Calculated properties

| Compound | Symmetry | measured | Method | Result |
|---|---|---|---|---|
| alpha-V2C | - | volume = 10.99 Å³/atom (diffraction) | SCAN | volume 11 Å³/atom |
| Ba2ZnSi2O7 | #15 | - | HSE06+D3 | calculated band gap 6.1 eV |
| Cs2CuCl4 | #62 | - | B3LYP | spin moment of Cu 0.64 μB |
| rock-salt LiBr | Fm-3m | static permittivity = 13.25 (tabulated) | PBE+D3 | static dielectric constant 12 |
| cubic Laves phase CeAl2 | - | formation enthalpy = -150 kJ/mol, or -0.5182 eV/atom (powder, 300 K, direct isoperibol calorimetry) | HSE06 | formation energy -0.6 eV/atom |
| rocksalt MnO | #225 | zone-centre LO phonon = 552 cm⁻¹ (rocksalt, 298 K, IR reflectance) | HSE06 | highest phonon at Γ with LO-TO splitting 542 cm⁻¹; LO phonon at Γ 542 cm⁻¹ |
| rocksalt YN | #225 | volume = 14.65 Å³/atom (diffraction) | optB86b-vdW | volume 15 Å³/atom |
| Ba2SmInTe5 | Cmc21 | - | PBE | formation energy -1.3 eV/atom |
| hexagonal La2O2S | #164 | a = 4.052, c = 6.946 Å (hexagonal, powder, XRD Rietveld refinement) | rev-vdW-DF2 | lattice constant a 4.043 Å; lattice constant c 6.926 Å |
| CaB6 | Pm-3m | volume = 10.17 Å³/atom (diffraction) | HSE06 | volume 10 Å³/atom |
| CrVO4-type InVO4 | - | - | B3LYP | elastic constant C33 142 GPa; elastic constant C44 48.8 GPa; elastic constant C66 38.0 GPa |
| CsYTe3O8 | #148 | volume = 17.48 Å³/atom (298 K, diffraction) | PBE | volume 18 Å³/atom |